Computed values

1. LiSb₃O₄Cl₂ in Amm2: r2SCAN+rVV10 V/N 16.2 Å³/atom
2. Mg₄P₆As₁₂S in I4̄3m: MACE-MPA-0 (machine-learned potential) V/N 26.1 Å³/atom
3. LaCa in P6̄m2: PBEsol V/N 36.8 Å³/atom
4. Ga₂S₂Se in Imm2: LDA V/N 21.5 Å³/atom
5. NbMo3 in Immm: r2SCAN V/N 16.2 Å³/atom
6. TiClI₃ in P6₃mc, at 6 GPa: HSE06+D3 V/N 30.7 Å³/atom
7. B20 RuGe, +0.5% uniaxial strain along [110]: r2SCAN V/N 14.3 Å³/atom
8. GaRbCs₂F₆ in R3̄: PBEsol V/N 19.0 Å³/atom
9. Hg₅SSe₃Te in Imm2: PBEsol V/N 29.2 Å³/atom
10. In3Ga5P8 in P3m1: r2SCAN+D3(BJ) V/N 22.0 Å³/atom
11. famatinite Cu₃SbS₄ in I4̄2m, +1% uniaxial strain along [100]: r2SCAN+D3(BJ)+SOC V/N 19.0 Å³/atom; vs lab value: unstrained Cu3SbS4 (I-42m): volume = 19.55 Å³/atom (diffraction)
12. Pb₂Hg₂AsP₂Sb in C2: HSE06 V/N 29.8 Å³/atom
13. MgO₂ in Cmcm: HSE06 V/N 10.2 Å³/atom
14. Hf₂CaSrN₄ in P4mm: r2SCAN0 V/N 16.1 Å³/atom
15. Nb₃Ta₂Ti in P4/mmm, +3% uniaxial strain along [110]: r2SCAN+SOC V/N 18.0 Å³/atom
16. L12 Rh₃Zr in Pm3̄m, +1.2% biaxial strain in the (111) plane: PET-MAD-S 1.6 (machine-learned potential) V/N 15.4 Å³/atom; vs lab value: unstrained Rh3Zr (Pm-3m): volume = 15.06 Å³/atom (diffraction)